First-principles data

When orthorhombic ZnInAsSe (Pmn21) (temperature: 900, bands: hse06, carriers: electrons, doping: 19) is calculated with phonons at Γ and the response to a field (r2SCAN), the ε_static as supplied to AMSET is 12.5 and the effective polar optical phonon energy is 27 meV.
When orthorhombic MgSn2O3 (magnesium tin oxide) (Pnma) is calculated with perturbation theory (r2SCAN), the electronic dielectric constant supplied to AMSET is 6.4.
When rhombohedral Zn3BeS4 (zinc beryllium sulfide) (R3m) (temperature: 600, carriers: electrons, doping: 19) is calculated with AMSET, without screening, in r2SCAN with spin-orbit coupling, the μ_e (AMSET, 600 K) is 62 cm²/Vs, the AMSET thermopower at n = 10¹⁹ cm⁻³ and T = 600 K is -243 μV K⁻¹ and the AMSET-calculated power factor (PF) at 600 K, maximised over electron concentration is 11.0 μW/(cm K²).
When hexagonal Sr2Ga2I (strontium gallium iodide) (P63/mmc) is calculated with rev-vdW-DF2, the net magnetic moment μ is 0.00 μB/atom.
We ran r2SCAN+rVV10 on tetragonal Li2SrSnO4 (lithium strontium tin oxide) (I-42m) and found that its K_0 is 84 GPa.
When chalcopyrite ZnSiAs2 is calculated with AMSET without the carriers' screening of phonons (r2SCAN's bands fitted to HSE06's, with spin-orbit coupling), the Fröhlich scattering fraction for electrons in the impurity-free crystal at 600 K is 90 %, the n-type power factor anisotropy at 600 K (AMSET, best-axis peak over worst-axis value at the same doping) is 1.2, the (S²σ)_max along the best-performing axis (n-type, T = 600 K, AMSET) is 74.1 μW/(cm K²), the electron conductivity σ_n at 600 K (10¹⁹ electrons/cm³, AMSET) is 202 S/cm and the electron drift mobility μ computed using AMSET at a carrier density of 10¹⁹ cm⁻³ and 600 K is 126 cm²/Vs.
When rhombohedral BiFeO3 (R3c) is calculated with Boltzmann equation in r2SCAN (remark: without scattering by spins), the anisotropy factor κ_lat(max)/κ_lat(min) at T = 300 K from the BTE with the r2SCAN meta-GGA is 1.04, the worst-direction phonon thermal conductivity k_ph at 300 K (Boltzmann transport, r2SCAN) is 3.40 W/m-K and the average lattice thermal conductivity at 300 K (r2SCAN) is 3.5 W/m-K. In experiments on it, the thermal conductivity is 2.17 W/(m K) (295 K, optothermal Raman thermometry).
When rhombohedral intermetallic HfZr2Co9 (R-3m) is calculated with r2SCAN meta-GGA, the volume is 13.3 A^3/atom.
We ran HSE06 hybrid DFT on ScP5O14 (Pnma) and found that its calculated energy band gap is 6.56 eV.
When orthorhombic intermetallic HfNiBi (Pmma) is calculated with r2SCAN+rVV10, the ΔE_f is -0.40 eV atom⁻¹.
When a (211) slab of cubic intermetallic HfW (Pm-3m) is calculated with r2SCAN meta-GGA, the surface formation energy is 2.44 J m⁻².
When monoclinic CaGeO3 (C2/c) is calculated with r2SCAN meta-GGA, the volume is 13.4 A^3/atom. In the lab, CaGeO3 (Pnma) shows a volume of 10.32 Å³/atom (diffraction).
We ran HSE06 hybrid DFT on CdZn3O4 (P-43m) and found that its calculated minimum direct energy gap is 1.92 eV. When CdZn3O4 (alloy, P63mc) is measured, the band gap is 2.46 eV (film, near-band-edge luminescence).
We ran DFT (PBEsol) on Zn5SeS4 (I-4m2) (temperature: 300) and found that its PBEsol phonon thermal conductivity in the c direction at 300 K from the Boltzmann transport equation is 15.35 W/m-K.
When Mg2SiO4 (Fd-3m) is calculated with HSE06 hybrid DFT, the calculated energy band gap is 7.02 eV. As measured, Mg2SiO4 (forsterite, Pnma) has a band gap of 7.8 eV.
When orthorhombic K2Te3 (potassium telluride) (Cmc21) is calculated with r2SCAN+rVV10, the K_0 is 17 GPa.
We ran r2SCAN meta-GGA on tetragonal intermetallic Fe3Ni13 (P4/mmm) and found that its maximum on-site magnetic moment is 3.18 μB, its μ_0M is 1.25 T, its Fermi-level spin polarization magnitude is 63 % and its energy of the lowest non-ferromagnetic order relative to the ferromagnetic state is 17 meV per magnetic atom.
We ran r2SCAN+rVV10 on the (100) surface of BaPo (Fm-3m) and found that its surface formation energy is 0.36 J m⁻².
When monoclinic intermetallic Nd2RhAg (P21/m) (wavelength: 300, thickness: 10) is calculated with r2SCAN, from the optical spectrum, the intraband plasma frequency is 3.80 eV.
We ran r2SCAN meta-GGA on monoclinic Mg2Si5N8 (Cc) and found that its LTC in the direction of easiest heat flow at 300 K from the phonon Boltzmann equation at the r2SCAN level is 11.72 W/m-K.
When FeSiB (C2/m) is calculated with r2SCAN meta-GGA, the ΔE_f is -0.17 eV atom⁻¹.
When tetragonal intermetallic TaNiPt2 (I4/mmm) is calculated with r2SCAN, from the Fermi surface, the mean plasma energy ħω_p is 4.57 eV.
We ran r2SCAN meta-GGA on TlGaTe2 (I4/mcm) and found that its crystallographic density D_x is 6.92 g/cm³, its E_compound − E_competing phases is -68 meV per atom and its E_coh is 2.82 eV atom⁻¹.
We ran r2SCAN meta-GGA on the (10-17) surface of Au5Sn4Sb (R-3m) and found that its work function Φ is 4.37 eV.
When monoclinic Pr2C2Te (C2/c) is calculated with Boltzmann equation in r2SCAN, the r2SCAN coherence fraction κ_C/(κ_P + κ_C) at 300 K is 4.94 % and the r2SCAN average phonon linewidth-to-frequency ratio at 300 K is 3.0 %.
When tetragonal ordered Mg0.6Hg0.4Se (I-4m2) is calculated with r2SCAN+rVV10, the volume is 27.1 A^3/atom.
When orthorhombic Ca2BiO4 (calcium bismuth oxide) (Pbam) is calculated with r2SCAN meta-GGA, the volume is 14.3 A^3/atom.
We ran r2SCAN meta-GGA on cubic intermetallic Ni7Cu (Fm-3m) and found that its maximum on-site magnetic moment is 0.81 μB, its μ_0M is 0.64 T, its Fermi-level spin polarization magnitude is 73 % and its energy of the lowest non-ferromagnetic order relative to the ferromagnetic state is 54 meV per magnetic atom.
We ran Boltzmann equation in r2SCAN, with Li's mass set to 23 on LiSi2N3 (Cmc21) (temperature: 300, mass of: Li, mass: 23.0) and found that its share of κ_lat due to interband phonon tunnelling at 300 K (r2SCAN, Boltzmann equation, mass substitution on one element) is 1.44 %, its four-phonon contribution to the total scattering rate of heat-carrying phonons at 300 K with one element's mass modified (BTE, r2SCAN) is 6.8 %, its mean free path Λ_50 at which the normalized cumulative κ_lat reaches 0.5 (r²SCAN BTE, one element's mass modified, T = 300 K) is 187.5 nm, its lattice thermal conductivity along the a axis at 300 K from the Boltzmann transport equation in r2SCAN with the atomic mass of one element changed is 26.09 W/m-K, its phonon thermal conductivity along the b axis at T = 300 K from r²SCAN Boltzmann transport calculations with the mass of one atomic species modified is 31.98 W/m-K and its c-axis lattice thermal conductivity at 300 K from the Boltzmann transport equation in r2SCAN with the atomic mass of one element altered is 33.30 W/m-K.
We ran r2SCAN meta-GGA on orthorhombic CsPbLaF6 (cesium lead lanthanum fluoride) (Imm2) and found that its calculated minimum direct energy gap is 5.80 eV.
We ran r2SCAN meta-GGA on orthorhombic ordered In0.5Al0.5N (Pna21) and found that its net magnetic moment μ is 0.00 μB/atom.
We ran r2SCAN meta-GGA on a (100) slab of tetragonal CaYAlO4 (calcium yttrium aluminum oxide) (I4mm) and found that its ionization potential is 4.99 eV.